Calculated properties

Ti₃C₂Si MAX phase, under 3 GPa pressure | r2SCAN+rVV10 | volume per atom 11.8 Å³ per atom; vs measured: Ti3C2Si (P63/mmc) at ambient pressure: volume 12.06 Å³/atom (diffraction)